{"compound": "WMo2CrN4", "space_group": "P-6m2", "system": "(11-20) surface, 7.0 Å film", "method": "HSE03+SOC", "computed band gap [eV]": 0.00}
{"compound": "ZnInGeAs3", "space_group": "Cm", "system": "(010) surface, 6.1 Å film", "method": "PBEsol", "remark": "doubtful: the gap is so narrow that the bands may be crossed or inverted", "computed band gap [eV]": 0.12}
{"compound": "LaTaGe", "system": "thin film exposing the (100) face, about 8 Å thick (on the ordered crystal's own axes), with Y for the outermost La", "method": "HSE06", "computed band gap [eV]": 0.00}
{"compound": "Bi2SSe2", "space_group": "Pnma", "system": "(100) surface, 11.5 Å film", "method": "r2SCAN", "computed band gap [eV]": 1.33}
{"compound": "CaNi2In2", "space_group": "I4/mmm", "system": "(100) surface, 6.5 Å film", "method": "HSE06", "computed band gap [eV]": 0.00}
{"compound": "HfWSi2C4", "space_group": "Cm", "method": "PBEsol", "computed band gap [eV]": 0.00}
{"compound": "Au2SiTe4", "system": "thin film exposing the (101) face, about 10 Å thick (on the ordered crystal's own axes)", "method": "HSE06", "computed band gap [eV]": 0.00}
{"compound": "Nb8Pt", "space_group": "I4/mmm", "system": "(110) surface, 13.7 Å film", "method": "HSEsol", "computed band gap [eV]": 0.00}
{"compound": "ordered InAs0.6Sb0.4", "space_group": "C2/m", "method": "r2SCAN", "computed band gap [eV]": 0.00, "experiment": "InAs0.6Sb0.4 (random alloy without CuPt ordering, F-43m): band gap 0.12 eV (film, 13 K, photoluminescence)"}
{"compound": "Ta2Co", "space_group": "I4/mcm", "system": "(100) surface, 6.1 Å film", "method": "PBEsol", "computed band gap [eV]": 0.00, "experiment": "bulk Ta2Co (C16, I4/mcm): band gap 0 eV (a metal, no gap)"}
{"compound": "LiVSe2", "space_group": "R3m", "system": "(11-20) surface, 6.7 Å film", "method": "HSE06", "computed band gap [eV]": 1.08}
{"compound": "V2Se3", "space_group": "C2/m", "system": "freestanding sheet, 2 layers", "method": "rev-vdW-DF2", "computed band gap [eV]": 0.00}
{"compound": "CuSnSb", "space_group": "F-43m", "system": "(110) surface, 6.9 Å film", "method": "HSE06", "computed band gap [eV]": 0.00}
{"compound": "ordered Ta2Ge0.5Si0.5", "space_group": "P4/mcc", "system": "(101) surface, 3.9 Å film", "method": "r2SCAN+SOC", "computed band gap [eV]": 0.00}
{"compound": "ordered MgSe0.5Te0.5", "space_group": "R3m", "system": "(11-20) surface, 10.9 Å film", "method": "HSE12", "computed band gap [eV]": 3.39}
{"compound": "Hf5TiRh4", "space_group": "P4/mmm", "method": "HSEsol", "computed band gap [eV]": 0.00}
{"compound": "MgScCu2Ga2", "space_group": "P-3m1", "system": "(11-20) surface, 6.4 Å film", "method": "PBEsol", "computed band gap [eV]": 0.00}
{"compound": "LaBiO2Se", "space_group": "P21/m", "system": "(110) surface, 10.3 Å film", "method": "PBEsol", "computed band gap [eV]": 2.07}
{"compound": "Pb2HgF6", "space_group": "Immm", "system": "(110) surface, 10.0 Å film", "method": "HISS+SOC", "computed band gap [eV]": 5.03}
{"compound": "HgZn2SSe2", "space_group": "I-4m2", "method": "N12-SX", "computed band gap [eV]": 1.41}
{"compound": "MoGe2", "space_group": "P6222", "system": "(0001) surface, 9.0 Å film", "method": "HSE06", "computed band gap [eV]": 0.00, "experiment": "bulk MoGe2 (phase not stated): band gap 0 eV (metallic, no gap)"}
{"compound": "AuIn4Sb", "space_group": "R-3m", "system": "(11-20) surface, 4.6 Å film", "method": "HSE06", "computed band gap [eV]": 0.00}
{"compound": "Fr2ScAgCl6", "space_group": "Fm-3m", "system": "(110) surface, 14.7 Å film", "method": "r2SCAN", "computed band gap [eV]": 3.68}
{"compound": "NbW", "space_group": "Fd-3m", "system": "(111) surface, 7.4 Å film", "method": "PBEsol", "computed band gap [eV]": 0.00}